r2SCAN+D3(BJ) gives C9H5N (space group P-1, no. 2) (+1.5% biaxial strain in the (001) plane) a cell length a of 3.818 Å, a b-axis lattice constant of 8.908 Å, a unit-cell parameter c of 10.13 Å, a volumetric mass density of 1.274 g/cm³, a mean distance to the closest neighbouring atom of 1.148 Å and a shortest H–neighbor distance in the first coordination shell of 1.081 Å.
r2SCAN predicts that AlTa5 (space group C2/m, no. 12) has a cell length a of 10.34 Å, a b-axis lattice constant of 3.484 Å, a unit-cell parameter c of 6.188 Å, a volumetric mass density of 14.52 g/cm³, a mean distance to the closest neighbouring atom of 2.842 Å and an interaxial angle β in the conventional cell of 107.1 degrees.
PBEsol predicts that MoCo4Al5 (space group P4/mmm) (-1.2% biaxial strain in the (001) plane) has a D(E) averaged from about 0.2 eV below to about 0.2 eV above E_F of 0.602 states/eV per atom, an energy relative to the unstrained structure of 1.548 meV/atom and an avg. in-plane stress (+ = tension) of -1.259 GPa.
r2SCAN gives GaMn4Ge3 (space group R3, no. 146) a cell volume per atom of 13.8 Å^3/atom.
LDA gives Ca2V2N3 (space group C2/m) a D(E) averaged from about 0.2 eV below to about 0.2 eV above E_F of 0.374 states/eV per atom.
BEEF-vdW predicts that NiMn5 (space group Amm2, no. 38) (+3% uniaxial strain along [010]) has a D(E) averaged from about 0.2 eV below to about 0.2 eV above E_F of 1.366 states/eV per atom.
In the lab, unstrained Ni2Ce3B2N3 (I4/mmm) shows a volume of 13.01 Å³/atom (diffraction). PBEsol gives Ni2Ce3B2N3 (space group I4/mmm, no. 139) (-1% biaxial strain in the (001) plane) a cell volume per atom of 12.3 Å^3/atom.
In experiments on C18H10Cl2N2 (P21/c), the volume is 10.05 Å³/atom (113 K, diffraction). HSE06+D3 predicts that C18H10Cl2N2 (space group P2_1/c, no. 14) has a cell volume per atom of 10.5 Å^3/atom.
CHGNet 0.3.0 (machine-learned potential) gives PbPd7 (space group Fm-3m, no. 225) (at 2 GPa) a cell volume per atom of 16.1 Å^3/atom.
MGGAC gives Co6RhRu (space group Pmm2, no. 25) (+2% biaxial strain in the (001) plane) a calculated band gap of 0.00 eV.
DD-r2SCANH gives SrTlO6Cl (space group P312) a calculated band gap of 3.58 eV.
LDA predicts that Pd3Ti3Si2Ge (space group P-6, no. 174) has a formation enthalpy of -0.85 eV/atom.
WC gives Cu3SbTe4 (space group C2/m, no. 12) (remark: doubtful: it includes the strain energy of another functional's geometry) a formation enthalpy of 0.11 eV/atom.
r2SCAN gives La2Ni2Au (space group Cmmm) (-2.4% biaxial strain in the (001) plane) a largest Au–ligand distance in the first coordination shell of 2.691 Å and a lattice strain perpendicular to the (001) planes of 2.640 %.
PBEsol gives FePt2Ni (space group P4/mmm) (-0.75% biaxial strain in the (001) plane) a D(E) averaged from about 0.2 eV below to about 0.2 eV above E_F of 0.905 states/eV per atom, an average electron speed at the Fermi level of 3.216 10⁵ m/s, a spin polarization P close to the Fermi level of -54.05 %, a max. atomic spin moment m_s of 3.153 μ_B, an energy relative to the unstrained structure of 1.697 meV/atom and an avg. in-plane stress (+ = tension) of -2.676 GPa.
BEEF-vdW gives Ni2YC2 (space group Fddd, no. 70) a cell volume per atom of 11.7 Å^3/atom.
HSE06 predicts that CaIr2In7 (space group I4/mmm) has an elastic stiffness coefficient c33 of 89.52 GPa, an elastic stiffness coefficient c44 of 33.42 GPa, a ν (Hill average) of 0.318, a polycrystalline longitudinal elastic wave velocity v_l of 3.578 km/s, a shear sound speed (polycrystalline) of 1.850 km/s and a θ_D from elastic constants of 217.4 K.
PBEsol+DMFT predicts that MoCrIr6 (space group P4/mmm) (-4.5% uniaxial strain along [100], other dimensions held) has a largest long-lived d-shell local moment in the paramagnetic state of 1.420 μ_B, a largest instantaneous d-electron local moment of 2.408 μ_B and a QP mass enhancement of 1.841.
GFN1-xTB (tight binding) gives GeBi2Te4 (space group R-3m, no. 166) (-1% biaxial strain in the (10-10) plane) an energy relative to the unstrained structure of 1.164 meV/atom and an avg. in-plane stress (+ = tension) of -0.654 GPa.
As measured, C6H4BCl3N2Se (C2/m) at ambient pressure has a volume of 14.43 Å³/atom (296 K, diffraction). r2SCAN+rVV10 gives C6H4BCl3N2Se (space group C2/m) (at 4.5 GPa) a cell volume per atom of 11.7 Å^3/atom.
HSE06+D3 gives C2H6Zn (space group P2_1/c, no. 14) (at 2 GPa) a cell length a of 6.699 Å, a b-axis lattice constant of 7.079 Å, a unit-cell parameter c of 7.302 Å, a volumetric mass density of 2.090 g/cm³, a mean distance to the closest neighbouring atom of 1.184 Å and a shortest H–neighbor distance in the first coordination shell of 1.088 Å.
Experimentally, unstrained FeNbO4 (P2/c) has a volume of 10.82 Å³/atom (diffraction). r2SCAN predicts that monoclinic FeNbO4 (space group P2/c) (+1% biaxial strain in the (001) plane) has a cell volume per atom of 11.0 Å^3/atom.
AM05 predicts that Cu3Ni2 (space group Immm, no. 71) (-1% biaxial strain in the (100) plane) has a D(E) averaged from about 0.2 eV below to about 0.2 eV above E_F of 1.005 states/eV per atom and a max. atomic spin moment m_s of 0.045 μ_B.
r2SCAN predicts that MgCu2-type Ni2Sc (at 2.5 GPa) has a D(E) averaged from about 0.2 eV below to about 0.2 eV above E_F of 0.658 states/eV per atom.